According to DFT-HSE06, TiZnNa2O4 in C2221, #20 has a calculated electronic band gap of 5.1 eV.

At the DFT-HSE06 level, Mg2Ag3F7 in I4/mmm, #139 shows a calculated electronic band gap of 3.6 eV.

According to r²SCAN+rVV10, Rh2PtPdTe4 in P-3m1, #164 has a calculated electronic band gap of 0.0 eV.

According to DD-r²SCANH, LiCl·H2O in Cmcm, #63 has a calculated electronic band gap of 9.2 eV.

According to r²SCANh, ZnLiNaS2 in P3m1, #156 has a calculated electronic band gap of 3.1 eV. When ZnLiNaS2 (alloy, P-3m1) is measured, the band gap is 3.41 eV (UV-Vis transmission).

According to DFT-HSE06, 3R-ScAgO2 has a calculated electronic band gap of 3.5 eV. Experiment gives it an optical gap of 3.8 eV (powder, diffuse reflectance).

According to DFT-PBE, BaP2N4 in Imm2, #44 has a calculated electronic band gap of 3.8 eV.

At the DD-r²SCANH with spin-orbit coupling level, FrBaCl3 in I4/mcm shows a calculated electronic band gap of 8.1 eV.

At the DFT-HSE06 level, CsMnWBr6 in F-43m shows a calculated electronic band gap of 1.9 eV.

At the DD-r²SCANH with spin-orbit coupling level, ordered CsHg0.5Zn0.5F3 in Fm-3m, #225 shows a calculated electronic band gap of 6.1 eV.

At the evGW0 level, Tl2SnS3 in P21/m shows a calculated electronic band gap of 1.4 eV. In experiments on Tl2SnS3 (C2/m), the band gap is 1.44 eV (indirect).

At the DFT-r2SCAN level, ZrBeN2 in Cmcm, #63 shows a calculated electronic band gap of 0.0 eV.

According to DFT-HSE06, Bi2Ca2TeCl5 in P-3m1, #164 has a calculated electronic band gap of 0.5 eV.

According to DFT-r2SCAN, NaPO3 (sodium metaphosphate) in C2/c, #15 has a calculated electronic band gap of 6.1 eV.

At the DD-r²SCANH with spin-orbit coupling level, MgBe2Se3 in Cmc21 shows a calculated electronic band gap of 4.6 eV.

At the r²SCAN+rVV10 level, Y2GeI2 in R-3m shows a calculated electronic band gap of 0.4 eV.